At the rVV10 level, orthorhombic ClGeH3 in No. 36 (-2% biaxial strain in the (001) plane) shows an electron effective mass m* of 0.49 mₑ.

At the LDA level, triclinic O11Sc2Si4 in No. 2 (at 3 GPa) shows an electron effective mass m* of 1.42 mₑ.

According to HSE06+D3, triclinic Br14C20N4 in No. 2 (at 3 GPa) has an electron effective mass m* of 1.52 mₑ.

At the HSE06 level, tetragonal ordered Mg0.25Cd0.25Zn0.5S in No. 121 (+1.5% biaxial strain in the (001) plane) shows an electron effective mass m* of 0.21 mₑ.

According to r2SCAN, rhombohedral Ag8F6S in No. 148 has an electron effective mass m* of 0.36 mₑ.

At the SCAN level, Y4S3O4 in Amm2 shows an electron effective mass m* of 0.39 mₑ.

According to PBEsol, monoclinic Ga2O8Sc2Sn in No. 12 has an electron effective mass m* of 0.39 mₑ.

At the TM level, trigonal BiBr6CdRb in No. 149 shows an electron effective mass m* of 0.96 mₑ.

According to N12, rhombohedral InPTeZn in No. 160 has an electron effective mass m* of 0.08 mₑ.

According to HSE06+D3, C30H18 in P21/c (at 2 GPa) has an electron effective mass m* of 1.70 mₑ.

At the r²SCAN-L level, tetragonal ordered Mg0.5Zn0.5O in No. 122 (+1.5% biaxial strain in the (001) plane) shows an electron effective mass m* of 0.29 mₑ.

According to r2SCAN, ZnSe in P63mc has an electron effective mass m* of 0.13 mₑ. When ZnSe (F-43m) is measured, the electron mass is 0.13 m_e.

According to r2SCAN, Ba3As2S8 in P-3m1 (-0.75% biaxial strain in the (0001) plane) has an electron effective mass m* of 0.39 mₑ.

At the LDA level, CaK2Se2 in P-3m1 (+0.8% biaxial strain in the (10-10) plane) shows an electron effective mass m* of 0.24 mₑ.

At the r2SCAN level, tetragonal CuF2LiPb2S2 in No. 115 shows an electron effective mass m* of 0.40 mₑ.

According to r2SCAN, Mg2Cd3Se4Te in Imm2 has an electron effective mass m* of 0.15 mₑ.

At the LDA level, rhombohedral CdPb4Se2Te3 in No. 160 shows an electron effective mass m* of 0.50 mₑ.

According to r2SCAN, triclinic C16H4Cl4P4 in No. 2 (remark: doubtful) has an electron effective mass m* of 1.49 mₑ.

According to HSE06, zinc-blende Si0.5Sn0.5 (+1.5% biaxial strain in the (111) plane, other dimensions held) has an electron effective mass m* of 0.14 mₑ.

At the PBEsol level, orthorhombic BBaGaO4 in No. 62 (on the lattice of PbGaBO4) shows an electron effective mass m* of 0.50 mₑ.

At the r2SCAN level, orthorhombic Al2GaN4Y in No. 65 shows an electron effective mass m* of 0.31 mₑ.

At the r2SCAN level, RuAgF6 in R-3 (remark: doubtful) shows an electron effective mass m* of 1.94 mₑ.

At the HSE06+D3(BJ) level, triclinic C26H26Br2N2Te3 in No. 2 shows an electron effective mass m* of 1.72 mₑ.

According to SCAN, tetragonal H5InNa2 in No. 123 has an electron effective mass m* of 0.38 mₑ.

According to r2SCAN, BaMgPH in P4/nmm has an electron effective mass m* of 0.64 mₑ.

According to PBEsol, orthorhombic AsN3Zn2 in No. 36 has an electron effective mass m* of 0.18 mₑ.

At the vdW-DF-cx level, trigonal S5TeTi3 in No. 157 (on the lattice of Hf3S5Te) (remark: doubtful: the gap is so narrow that the bands may be inverted) shows an electron effective mass m* of 1.16 mₑ.

According to TM, PbIn2SnO6 in R-3 (at 6 GPa) has an electron effective mass m* of 0.29 mₑ.

According to optB88-vdW, orthorhombic CsPo in No. 55 has an electron effective mass m* of 0.67 mₑ.

According to HLE16, orthorhombic AlAsO4 in No. 20 (-3% biaxial strain in the (001) plane, other dimensions held) has an electron effective mass m* of 0.88 mₑ.

According to PBEsol, orthorhombic AgS2Sb in No. 62 (at 3 GPa) (remark: doubtful) has an electron effective mass m* of 0.46 mₑ.

At the MVS level, BAl3P4 in Amm2 (remark: doubtful) shows an electron effective mass m* of 0.52 mₑ.